Within LDA, a 2D sheet of zirconium nitride bromide (ZrNBr) (+1% biaxial strain in its plane) (remark: without LO-TO splitting) is found to have a top optical phonon of 639 cm⁻¹. Within SevenNet-0 (machine-learned potential), Ba2SbTaO6 [P4/mmm, #123] is found to have a volume of 15 Å³ per atom. Within PET-OMat-S (machine-learned potential), Fe2Ni2Co [R3m, #160] is found to have an elastic constant C44 of 48.25 GPa, a Poisson's ratio (Hill average) of 0.336, a longitudinal speed of sound in a polycrystal of 5.343 km/s, a transverse speed of sound in a polycrystal of 2.655 km/s and an elastic Debye temperature of 397.2 K. Within GFN1-xTB (tight binding), zinc-blende GaAs [F-43m] (+1.5% uniaxial strain along [110]) (remark: without LO-TO splitting) is found to have a top optical phonon of 213 cm⁻¹. In the lab, unstrained GaAs (F-43m) shows a highest zone-centre phonon of 269.1 cm⁻¹ (polycrystal, 295 K, micro-Raman). hcp lithium (+2% uniaxial strain along [11-20]) was studied in PET-MAD-S 1.6 (machine-learned potential) (remark: without LO-TO splitting), where its top optical phonon equals 301 cm⁻¹. ordered Al0.5Ga1.5O3 [R3, #146] (-1.6% biaxial strain in the (10-10) plane) was studied in PBE+D3, where its mean electron mass equals 0.28 electron masses. A 2D sheet of ordered Cd0.5Zn0.5Cl2 was studied in PBEsol+D3(BJ), where its mean in-plane Young's modulus of the sheet equals 36.62 N/m. ordered Cd0.5Hg0.5Te [P-4m2, #115] (-1% uniaxial strain along [100]) was studied in PET-MAD-S 1.6 (machine-learned potential) (remark: without LO-TO splitting), where its top optical phonon equals 142 cm⁻¹. ScAuSSe [P3m1, #156] was studied in PBE+D3(BJ), where its volume equals 24 Å³ per atom. Within PBE, SnAuPr [P63/mmc, #194] is found to have an energy of formation of -0.8 eV per atom. copper chromite (CuCr2O4) [Fd-3m, #227] (+0.75% biaxial strain in the (111) plane) was studied in PBE, where its lattice constant a equals 8.394 Å, its density equals 5.201 g/cm³, its mean distance to the nearest neighbour equals 1.990 Å, its shortest distance from Cu to its first shell of neighbours equals 2.017 Å, its longest distance from Cu to its first shell of neighbours equals 2.024 Å and its strain normal to the (111) plane equals -0.699 %. As measured, unstrained CuCr2O4 (spinel, Fd-3m) has a = 8.35 Å. As measured, unstrained CuCr2O4 (phase not stated) has a density of 5.4 g/cm³ (tetragonal crystals). Ni2Pd3CoSi3 [P3m1, #156] was studied in MACE-MPA-0 (machine-learned potential), where its volume equals 15 Å³ per atom. Within PBEsol, cubic Pb2ScNbO6 [Fm-3m] is found to have a mean electron mass of 0.27 electron masses. VO2 [I4/m] (spins ferromagnetic) was studied in PBE, where its lattice constant a equals 10.12 Å, its lattice constant c equals 2.853 Å, its density equals 3.768 g/cm³ and its mean distance to the nearest neighbour equals 1.854 Å. Experimentally, VO2 (VO2 (A_H), I4/m) has a = 8.476, c = 3.824 Å. Experimentally, VO2 (monoclinic, P21/c) has a density of 4.65 g/cm³ (X-ray density). Within WC, BaCaZr2O6 [Cmmm] is found to have a calculated smallest direct gap of 3.287 eV. Within PBEsol+D3, sodium lutetium sulfide (NaLuS2) [R-3m, #166] (+1.2% shear strain between [1-100] and [11-20]) is found to have a lowest optical phonon at the zone centre (negative if imaginary) of 141.2 cm⁻¹. Within r2SCAN, ordered NiGe0.5Si0.5 [Pmm2, #25] is found to have a density of states within about 0.2 eV of the Fermi level of 0.295 states/eV per atom and a mean Fermi velocity of 6.037 10⁵ m/s. Within MACE-MPA-0 (machine-learned potential), AlIn2As3 [I-4m2, #119] is found to have a shear modulus (Hill average) of 23.97 GPa, a Young's modulus (Hill average) of 63.29 GPa, an elastic constant C11 of 101.0 GPa, an elastic constant C12 of 26.56 GPa, an elastic constant C13 of 50.31 GPa and an elastic constant C33 of 72.01 GPa. AlTi3HfN3 [P-3m1, #164] (-0.5% uniaxial strain along [0001]) was studied in LDA, where its mean transverse strain equals 0.105 %. Within RPBE, Co3Ti3Ge2Si [P-6, #174] is found to have a density of states within about 0.2 eV of the Fermi level of 0.814 states/eV per atom. Within r2SCAN, WNbS4 [P-6m2, #187] (+2% uniaxial strain along [11-20]) is found to have a calculated band gap of 0.0 eV. Within PBE, IrTe2 [Pa-3] is found to have a density of states within about 0.4 eV of the Fermi level of 0.671 states/eV per atom. ZnCd2SeTe2 [Imm2, #44] (+4.5% shear strain between [010] and [001]) was studied in PBE, where its hole mass (harmonic mean over directions) equals 0.183 m_e, its energy relative to the unstrained cell equals 3.704 meV/atom and its shear stress equals 0.847 GPa. ordered Mg0.5Zn0.5SiO3 [R3, #146] was studied in PBEsol, where its volume equals 9 Å³ per atom.